First-principles data

| formula | space group | case | experiment | theory | remark | result |
|---|---|---|---|---|---|---|
| Ag1 In1 Mn1 Te3 | Cm | parallel (FM) spin order | - | DFT-LDA | - | maximum local spin moment 4.037 Bohr magnetons |
| Ca3 Co1 O1 | Pm-3m | parallel (FM) spin order | - | HISS | - | maximum local spin moment 1.920 Bohr magnetons |
| Cl4 Os1 | Cmmm | (001) plane strained biaxially by +2% | - | DFT-LDA | - | maximum local spin moment 1.131 Bohr magnetons |
| Na3CrH6 | C2/m | -0.5% biaxial strain in the (001) plane | - | GGA-PBEsol | - | maximum local spin moment 2.641 Bohr magnetons; median energy of optical excitations 6.010 eV; E_strained − E_unstrained 0.223 meV per atom; avg. in-plane stress (+ = tension) -0.327 GPa |
| Ba3 Fe1 O9 Ta2 | P-3m1 | (0001) plane strained biaxially by -3% | - | r2SCAN+rVV10 | - | maximum local spin moment 3.670 Bohr magnetons; E_strained − E_unstrained 26.18 meV per atom; avg. in-plane stress (+ = tension) -10.79 GPa |
| Cu1 O7 S2 | P-1 | at 9 GPa | - | GGA-PBEsol | doubtful: the cell isn't fully relaxed | maximum local spin moment 0.682 Bohr magnetons |
| Li3 Np1 S4 | Fmmm | - | - | GGA-PBEsol | doubtful | maximum local spin moment 2.184 Bohr magnetons |
| pyrochlore Gd2Sn2O7 | - | shear strain of +5.4% between the [110] and [001] directions | unstrained Gd2Sn2O7 (pyrochlore, Fd-3m): ordered moment 6 μB (for Gd, 0.1 K, powder neutron diffraction) | GGA-PBEsol | - | maximum local spin moment 6.784 Bohr magnetons; E_strained − E_unstrained 10.65 meV per atom; shear component of the stress tensor 4.836 GPa |
| Ba2 Fe2 O5 | P4/mmm | up-down-up-down spin configuration | BaFeO2.5 (monoclinic vacancy-ordered perovskite, P21/c): ordered moment 4.2 μB (for Fe, 300 K, neutron powder diffraction) | r²SCAN | - | maximum local spin moment 3.620 Bohr magnetons |
| BiVCl6 | R-3 | - | - | r2SCAN+SOC | - | maximum local spin moment 1.855 Bohr magnetons; magnitude of the largest atomic orbital magnetic moment 0.034 Bohr magnetons |
| PbVS3 | Cmc21 | spins alternating (001) planes | - | r²SCAN | - | maximum local spin moment 0.895 Bohr magnetons |
| Ba1 I4 V1 | P2/m | - | - | HSE06+D3(BJ) | - | maximum local spin moment 2.695 Bohr magnetons |
| α-O | C2/m | -1% uniaxial strain along [010] | - | BEEF-vdW | - | maximum local spin moment 0.821 Bohr magnetons; E_strained − E_unstrained 0.177 meV per atom; uniaxial tensile stress (negative in compression) -0.094 GPa |
| O12 Re1 U3 | Im-3m | (110) plane strained biaxially by +1.5% | - | HSE | - | maximum local spin moment 0.319 Bohr magnetons |
| Bi1 Mn1 O4 | I4_1/amd | up-down-up-down spin configuration | - | HSE | - | maximum local spin moment 1.828 Bohr magnetons; energy difference ΔE with respect to the FM-initialised solution -3.341 meV per Mn atom |
| Mn1 O4 Ti1 | P2_1/c | ε_biax = +2% in the (001) plane, all other strains zero | - | GGA-PBEsol | - | maximum local spin moment 2.313 Bohr magnetons; E_strained − E_unstrained 12.08 meV per atom; avg. in-plane stress (+ = tension) 9.605 GPa |
| VPtS3Se | P3m1 | spins alternating (0001) planes | - | HSE06+D3(BJ) | - | maximum local spin moment 1.561 Bohr magnetons |
| Cr2 Hg1 O4 | I4_1/amd | (100) plane strained biaxially by -3% | Cr2 Hg1 O4 (Fd-3m): ordered moment 1.74 μB (for Cr, assuming a single magnetic phase, at a low temperature, by neutron diffraction, on a polycrystal) | HLE17 | - | maximum local spin moment 3.030 Bohr magnetons |
| Cr1 Li2 O4 Rb1 | I-42m | ferromagnetic (001) planes stacked antiferromagnetically | - | GGA-PBEsol | - | maximum local spin moment 0.730 Bohr magnetons; total energy with respect to the ferromagnetically initialized calculation 0.20 meV per Cr atom |
| Fe2 Pd1 Te4 | C2/m | up-down-up-down spin configuration | - | GGA-PBEsol | - | maximum local spin moment 1.025 Bohr magnetons |
| Cs3ErV2O8 | P-3m1 | - | - | HSE | - | maximum local spin moment 2.959 Bohr magnetons |
| CdIrF6 | R-3 | - | - | r2SCAN+D3(BJ) | - | maximum local spin moment 0.602 Bohr magnetons |
| S2 Se4 V2 W1 | P3m1 | - | - | r2SCAN+D3(BJ) | - | maximum local spin moment 1.088 Bohr magnetons |
| RbMgCrCl6 | P312 | spins ferromagnetic | - | r²SCAN | - | maximum local spin moment 2.948 Bohr magnetons |
| MoBr4 | C2/m | +1.6% uniaxial strain along [001], other dimensions held | - | r2SCAN+rVV10 | - | maximum local spin moment 0.830 Bohr magnetons |
| Cu1 O8 P2 Zn2 | P-1 | (100) plane strained biaxially by -2.4% | - | r²SCAN | - | maximum local spin moment 0.682 Bohr magnetons; E_strained − E_unstrained 7.087 meV per atom; avg. in-plane stress (+ = tension) -3.980 GPa |
| Co1 F6 Ga1 | R-3 | under uniaxial strain of -1.5% in the [0001] direction | - | HSE | - | maximum local spin moment 3.343 Bohr magnetons |
| Fe1 Nb2 O6 | P4_2/mnm | - | Fe1 Nb2 O6 (Pbcn): ordered moment 3.87 μB (for Fe, 4.2 K) | GGA-PBEsol | - | maximum local spin moment 3.496 Bohr magnetons |
| Cr1 F6 Ni1 | R-3 | (0001) plane strained biaxially by -1% | - | GAM | - | maximum local spin moment 2.335 Bohr magnetons; E_strained − E_unstrained 0.697 meV per atom; avg. in-plane stress (+ = tension) -0.534 GPa |
| Co1 O3 Zr1 | R-3 | - | - | vdW-DF-cx+U | - | maximum local spin moment 2.785 Bohr magnetons |
| Fe1 Os1 Se6 Sr1 | P-31m | - | - | r²SCAN | not the ground state; doubtful: the cells may differ in a second way, such as a distortion that only some of them made, so their differences needn't come from the stated change | maximum local spin moment 2.510 Bohr magnetons |
| S1 Se3 V2 | Pmn2_1 | - | - | HSE | - | maximum local spin moment 1.446 Bohr magnetons |